compound & space group & case & method & calculated lowest direct band-gap energy E_dir [eV] & measured \\
\hline
CuInNa2P2(001) slab & #115 & d_slab = 7.1 Å & HSE06 & 0.815 & - \\
PbSbO2Cl & Cmcm & (100) surface, 11.4 Å film & r2SCAN+rVV10 & 2.181 & - \\
BaIPSr(11-20) slab & #160 & d_slab = 9.2 Å & HSE06@PBE & 1.973 & - \\
Ga2AlAs3 & P3m1 & (11-20) surface, 6.1 Å film & r²SCAN & 0.889 & - \\
alpha-GeS & - & atomically thin sheet, 1 monolayer & LDA & 1.804 & bulk GeS (Pnma): smallest direct gap 1.6 eV (single crystal, room-temperature absorption) \\
Al2GaSb3 & - & (11-20)-cut slab, ≈9-Å-thick layer, film plane {110} in the underlying cubic frame, outermost Sb exchanged for P & HSE06@PBE & 1.212 & - \\
wurtzite AlAs & P63mc & (11-20) surface, 6.0 Å film & HSE06 & 2.020 & bulk AlAs (zincblende, F-43m): smallest direct gap 3.0 eV \\
O2Si(010) slab & #9 & d_slab = 4.4 Å & LDA & 5.929 & bulk O2Si (P42/mnm): optical gap 8.75 eV (single crystal, 290 K, optical absorption threshold) \\
AgK2S4Ta(010) slab & #70 & d_slab = 6.8 Å & GGA-PBE & 2.430 & - \\
HgSSeZn(11-20) slab & #160 & d_slab = 8.1 Å & HSE06@PBE & 2.107 & - \\
Y2ScGaN4 & Cm & (010) surface, 6.5 Å film & GGA-PBEsol & 1.183 & - \\
In4SSeTe2 & #8 & atomically thin sheet, 2L & PBEsol+D3 & 0.733 & - \\
AgBiS(010) slab & #62 & d_slab = 4.4 Å & HSE06 & 0.989 & - \\
zinc-blende ZnSe & F-43m & (110) surface, 12.2 Å film & HSE06@PBE & 2.553 & bulk ZnSe (F-43m): band gap 2.8 eV (bulk) \\
Cd2SSe & #31 & - & GGA-PBE & 0.658 & - \\
Si5Sn(010) slab & #44 & 5.9 Å layer with hydrogen surface passivation & HSE06@PBE & 1.745 & - \\
CGeSi2(11-20) slab & #156 & d_slab = 3.4 Å & r²SCAN & 0.898 & - \\
In2SSe & #186 & atomically thin sheet, 2L & r2SCAN+D3(BJ) & 1.623 & - \\
Al5AsP4(11-20) slab & #160 & d_slab = 5.9 Å & GGA-PBE & 0.407 & - \\
Ge3Si & R3m & (11-20) surface, 8.0 Å film, hydrogen-capped & GLLB-SC & 1.779 & - \\
Hg5Se4Te & I-4m2 & (100) surface, 8.8 Å film & LDA & 0.532 & - \\
zinc-blende SiGe & F-43m & (110) surface, 4.0 Å film, hydrogen-capped & PBE0@PBE & 3.610 & - \\
InAlS3 & P63/mmc & (10-10) surface, 13.5 Å film & HSE06@PBE & 1.830 & - \\
H4K2Pt(100) slab & #139 & d_slab = 11.3 Å & HSE06@PBE & 3.819 & - \\